Calculated properties

Within PET-OMat-S (machine-learned potential), trigonal CdSe<sub>2</sub>Zn in P3m1, No. 156 is found to have an atomic volume of 27 Å³/atom.
trigonal AlAs<sub>6</sub>Ga<sub>5</sub> in P31m, No. 157 was studied in PET-MAD-S 1.6 (machine-learned potential), where its atomic volume equals 23 Å³/atom.
Within r²SCAN, HgTe in F-43m is found to have an atomic volume of 36 Å³/atom. Measurements on it find a volume of 33.85 Å³/atom (diffraction).
tetragonal Ge<sub>2</sub>LaNi<sub>2</sub> in I4/mmm, No. 139 was studied in GGA-PBEsol, where its atomic volume equals 17 Å³/atom.